Computed values

| formula | symmetry | system | measured | theory | remark | result |
|---|---|---|---|---|---|---|
| LiMnCoSi | F-43m | - | - | PBE | - | ρ 5.54 g/cm³; energy relative to the most stable decomposition products 76 meV per atom; cohesive energy (E_coh) 4.06 eV/atom; electronic density of states at the Fermi level N(EF) 0.41 per eV per atom |
| LaOBr | P4/nmm | - | density 6.11 g/cm³ (PbFCl type, X-ray density from lattice constants, X-ray diffraction) | r2SCAN+rVV10 | - | ρ 6.13 g/cm³; energy relative to the most stable decomposition products -184 meV per atom; cohesive energy (E_coh) 6.19 eV/atom |
| Ba₂IN | R-3m | - | - | DD-r2SCANH with spin-orbit coupling | - | calculated Eg 2.36 eV |
| Cl₉La₂Lu | P321 | - | - | HSE06 | - | formation energy -2.52 eV/atom |
| Ga₂Si₂Te₅ | F-43m | - | - | PBE | - | cell volume per atom 55.2 A^3/atom |
| As₇Rb₃ | P2₁/m | - | As7Rb3 (P21/c): volume 33.38 Å³/atom (diffraction) | r2SCAN+rVV10 | - | cell volume per atom 34.4 A^3/atom |
| La₂SbTe | R-3m | - | - | r²SCAN | - | net magnetization 0.00 μB per atom |
| beta-O₅V₂ | - | - | highest zone-centre phonon 1017 cm⁻¹ (powder, Raman spectroscopy) | PBEsol, harmonic | - | minimum PBEsol ω_opt at Γ (< 0 if imaginary) 78 cm-1; highest zone-centre vibrational frequency in PBEsol neglecting LO–TO splitting 1084 cm-1; lowest phonon frequency at cell-doubling q-points (PBEsol, negative if imaginary) 16 cm-1; ω_max (PBEsol phonons) 1098 cm-1 |
| KLaS₂ | R-3m | - | KLaS2 (R-3m): band gap 3.82 eV (doped, band edge in photoluminescence excitation) | HSEsol | - | calculated Eg 3.39 eV |
| trirutile-type F₆LiV₂ | - | element: Li | - | r2SCAN+U | - | energy above hull after full Li removal 41 meV per atom |
| Fe₂Si₃Y₃ | Cmcm | double counting: fixed, kelvin: 600 | - | PBEsol+DMFT at 600 K with a fixed double counting | - | magnetic-ion contribution to the states at the poorer edge of the DMFT gap (0 if there is no gap or a wide band sets it) 0.0 % |
| Cr₂O₅ | C2/m | - | - | HSE06 | - | calculated minimum direct energy gap 3.40 eV; ρ 2.89 g/cm³ |
| Cs₄CuO₄ | C2/m | - | - | r2SCAN+rVV10 | the magnetic order is undecided | net magnetization 0.11 μB per atom |
| F₃Sc | Fd-3m | - | - | r²SCAN | - | calculated minimum direct energy gap 7.62 eV |
| eldfellite-type NaO₈S₂V | - | - | - | r2SCAN+U | - | ρ 2.99 g/cm³ |
| HgNiO₂ | P6₃/mmc | - | - | r2SCAN+rVV10 | - | ρ 9.66 g/cm³; cohesive energy (E_coh) 3.67 eV/atom |
| NaTl2O2F3 | R-3m | - | - | HSE06 | - | calculated minimum direct energy gap 1.75 eV |
| LaIrGa | Pnma | - | - | r²SCAN | - | shear modulus 20 GPa; Young's modulus 57 GPa |
| Fe₉O₁₆Si₃ | R3m | - | - | r2SCAN+U | the magnetic order is undecided | net magnetization 0.71 μB per atom |
| orthorhombic CrO₄V | - | transition: Néel | - | r2SCAN+U fit to orders | - | T_N^MF (total-energy mapping) 41 K; Curie-Weiss temperature from energy mapping -28 K; width of the magnon spectrum from mapping the energies of magnetic orders onto a spin model 11 meV; spin-wave velocity vsw from exchange constants fitted to different magnetic orders 2.6 km s⁻¹ |
| AlI₄Tl | I-4 | - | - | HSE06 | - | calculated Eg 3.97 eV |
| Be₂MgP₂ | P-3m1 | - | - | r2SCAN+rVV10 | - | ρ 2.44 g/cm³; energy relative to the most stable decomposition products -89 meV per atom; cohesive energy (E_coh) 3.92 eV/atom |
| B₆MoSc₂ | R-3m | - | - | r²SCAN | - | cell volume per atom 9.3 A^3/atom |
| Ba₂(OH)₄·3H₂O | Pm | - | - | r2SCAN+rVV10 | - | ρ 3.37 g/cm³; energy relative to the most stable decomposition products 44 meV per atom; cohesive energy (E_coh) 4.04 eV/atom |
| Mg₂MnO₃ | P-3m1 | - | - | r2SCANh | - | calculated minimum direct energy gap 3.74 eV; ρ 4.31 g/cm³ |
| PbS2O7 | P-1 | - | - | HSE06 | - | calculated Eg 6.12 eV |
| F₃Lu | R-3 | - | - | HSE06+D3 | - | cell volume per atom 17.4 A^3/atom |
| CrMnO₄ | P2₁/c | - | - | r2SCAN+rVV10 | - | calculated Eg 0.25 eV |
| maximum microcline (AlKO₈Si₃) | - | - | - | r2SCAN0 | - | net magnetization 0.00 μB per atom |
| B₈MoNb₂ | C2/m | - | - | PBE | - | bulk elastic modulus 262 GPa |
| ClO₄Rb | Cmcm | - | - | PBE | - | calculated minimum direct energy gap 5.47 eV |
| triclinic B₂Mg₂O₅ | - | - | density 2.92 g/cm³ (triclinic) | r²SCAN | - | ρ 2.92 g/cm³; energy relative to the most stable decomposition products -21 meV per atom; cohesive energy (E_coh) 6.18 eV/atom |